Task: estimate the r²SCAN result for CsUF$_6$ (No. 148).
Answer: heat of formation -3.73 eV atom⁻¹
When CsUF6 (R-3) is measured, the formation enthalpy is -2739 kJ/mol (298.15 K, solution calorimetry).

Q: What does r²SCAN+U give for FeOF (No. 127)?
A: The heat of formation is -1.95 eV atom⁻¹.

Task: estimate the r²SCAN result for NaLi$_2$AlF$_6$ (No. 33).
Answer: volume per atom 10.4 Å^3/atom

Q: What does r²SCAN+U give for Li$_2$NiFeO$_4$ (No. 15)?
A: The maximum atomic magnetic moment μ$_{max}$ is 3.96 μ_B, the J$_s$ is 0.00 T and the E(lowest non-FM order) − E(FM) is -15 meV per magnetic atom.

Q: What does HSE give for NaPS3 (Cm)?
A: The calculated bandgap energy is 1.05 eV.

Q: What does r²SCAN+U give for CrSbO$_4$ (No. 109)?
A: The total magnetic moment per atom is 0.00 μB per atom.

Q: What does r²SCAN give for Fe$_3$Co$_4$Al (No. 229)?
A: The density ρ is 7.81 g/cc, the E$_{compound}$ − E$_{competing}$ phases is 14 meV/atom, the E$_{coh}$ per atom is 4.86 eV atom⁻¹ and the electronic density of states at the Fermi level N(E$_F$) is 0.20 per eV per atom.

Task: estimate the r²SCAN+rVV10 result for RaSr$_2$SeBr$_4$ (No. 140).
Answer: total magnetic moment per atom 0.00 μB per atom

Task: estimate the r²SCAN result for Ca$_2$SiO$_4$ (No. 227).
Answer: total magnetic moment per atom 0.00 μB per atom

Task: estimate the HSE result for BiCdO$_2$I (No. 63).
Answer: calculated minimum direct band gap 2.77 eV
In the lab, BiCdO2I (alloy, I4/mmm) shows a band gap of 2.52 eV (nanostructure, optical absorption edge).

Q: What does r²SCAN+rVV10 give for EuH$_2$P$_2$O$_5$ (No. 38) (remark: the magnetic order is undecided)?
A: The total magnetic moment per atom is 0.70 μB per atom.

Q: What does GGA-PBE give for Sr$_3$OsO$_6$ (No. 14)?
A: The maximum atomic magnetic moment μ$_{max}$ is 0.84 μ_B, the J$_s$ is 0.00 T, the abs(P(E$_F$)) is 0.0 % and the E(lowest non-FM order) − E(FM) is -4 meV per magnetic atom.
As measured, Sr3OsO6 (cubic B-site-ordered double perovskite, Fm-3m) has a saturation moment per atom of 0.077 μB (film, 1.9 K, SQUID-VSM magnetometry).